Calculated properties

With OFR2, we obtain for tetragonal Mn2Cu9Sb (space group No. 123) (external pressure of 3 GPa) a density of states within about 0.4 eV of the Fermi energy of 0.452 states/eV per atom, a spin polarisation in the vicinity of the Fermi level of -39.03 % and a largest atomic spin magnetic moment of 3.794 μB.
With DFT-r2SCAN, we obtain for baddeleyite-type TiO2 (space group No. 14) (+2% axial strain in the [010] direction) a V/N of 9.8 Å³ per atom. In the lab, unstrained TiO2 (P21/c) shows a volume of 8.68 Å³/atom (diffraction).
With r²SCAN+D3(BJ), we obtain for rhombohedral Sb2S2Se (space group No. 166) a mass density of 5.111 g cm⁻³, a nearest-neighbor distance averaged over all atoms of 2.728 Å, an a-axis length of 3.931 Å, a c of 28.16 Å and a ⟨d_NN⟩ (Sb site, 3-fold coordination) of 2.667 Å.
Calculations on tetragonal Mg2ZrNi4Ge (space group No. 123) with DFT-r2SCAN yield a V/N of 13.9 Å³ per atom.